Computed values

Within DFT-r2SCAN, Au1 N1 Ti2 Zr1 (P4/mmm) is found to have a lightness in the CIE L*a*b* color space of 77, an a* coordinate in CIELAB color space of 2, a b* of -1 and a chroma C* of 2.
Cl6 Cr1 Cs2 Na1 (Fm-3m) was studied in r2SCAN+U+rVV10, where its frequency of the uppermost Cl NQR line equals 12.4 MHz.
Within r2SCAN+rVV10 shifted to the HSE06 gap, BaGa2Te2Se2 (Cccm) is found to have a real part of the refractive index for E ∥ a at 589 nm of 2.95, a refractive index n<sub>b</sub> at 589 nm of 2.51 and a n<sub>c</sub>(589 nm) of 2.92.
Within r2SCAN+rVV10, Ag3 Cl4 Cs1 (Cmmm) is found to have a calculated energy band gap of 1.30 eV.
Within r2SCAN+U+rVV10, Cl6 Fe1 V1 (C2/c) is found to have an electron effective mass along the b axis of 4.5 m₀ and a m<sub>e</sub>* along a of 4.8 m₀.
Br6 Pb1 Rb1 Sc1 (P-31c) was studied in r2SCAN+rVV10, where its cell volume per atom equals 36.9 A^3/atom.
K1 O6 Te2 Y1 (Pnma) was studied in r2SCAN shifted to the HSE06 gap, where its real part of the refractive index for E ∥ a at 589 nm equals 1.85, its refractive index n<sub>b</sub> at 589 nm equals 1.96 and its n<sub>c</sub>(589 nm) equals 1.90.
C<sub>22</sub>H<sub>36</sub>F<sub>8</sub>I<sub>2</sub>N<sub>2</sub>O<sub>2</sub> (P-1) was studied in r2SCAN+rVV10, where its avg. Bader charge (C) equals 0.28 e, its avg. Bader charge (H) equals 0.02 e, its avg. Bader charge (O) equals -0.60 e, its avg. Bader charge (N) equals -0.33 e, its avg. Bader charge (I) equals 0.21 e and its avg. Bader charge (F) equals -0.67 e.
Within DFT-r2SCAN, Rb (rubidium) (I4<sub>1</sub>/amd) is found to have a cell volume per atom of 97.5 A^3/atom. As measured, Rb (Im-3m) has a volume of 88.23 Å³/atom (77 K, diffraction).
Within DFT-r2SCAN, Al10 Rh2 Sr1 (Cmcm) is found to have an intraband plasma frequency of 2.77 eV, a v<sub>F</sub>,rms of 5.73 ×10⁵ m/s, a λ × ρ<sub>0</sub> of 38.4 ×10⁻¹⁶ Ω m², a minimum unscreened plasma frequency of 2.61 eV, a Drude plasma energy (maximum over directions) of 2.85 eV and a ρλ product along the best axis of 37.3 ×10⁻¹⁶ Ω m².
C<sub>14</sub>H<sub>10</sub>O<sub>2</sub>N<sub>2</sub>Cl<sub>2</sub> (P-1) was studied in r2SCAN+rVV10, where its cell volume per atom equals 10.6 A^3/atom. Experiment gives it a volume of 11.45 Å³/atom (293 K, diffraction).
CsBaAsS4 (Pnma) was studied in r2SCAN+rVV10, where its density of states effective mass for electrons equals 0.67 m₀, its effective density of states at the conduction band edge at room temperature equals 1.4e+19 cm⁻³, its ΔE to next CB equals 0.19 eV, its hole eff. mass equals 1.3 m₀, its m*<sub>DOS</sub>,h equals 3.0 m₀ and its valence-band effective DOS at room temperature equals 1.3e+20 cm⁻³.
Ti3 Zr1 (Cmcm) was studied in DFT-r2SCAN, where its elastic constant C<sub>44</sub> equals 42.8 GPa, its elastic constant C<sub>55</sub> equals 42.7 GPa and its elastic constant C<sub>66</sub> equals 43.7 GPa.
Al1 Cr1 O6 V2 (R3) was studied in r2SCAN+U, where its avg. Bader charge (Al) equals 2.59 e, its avg. Bader charge (Cr) equals 1.86 e, its avg. Bader charge (V) equals 1.96 e and its avg. Bader charge (O) equals -1.39 e.
Ba2 Ge1 Se5 (P2<sub>1</sub>/c) was studied in r2SCAN+rVV10, where its average atomic basin volume of barium from Bader analysis equals 27.1 Å³, its average atomic basin volume of germanium from Bader analysis equals 15.4 Å³ and its average atomic basin volume of selenium from Bader analysis equals 33.1 Å³.
Cu2 Hf1 S2 Se1 (C2/m) was studied in DFT-r2SCAN, where its m<sub>e</sub>* equals 0.69 m₀.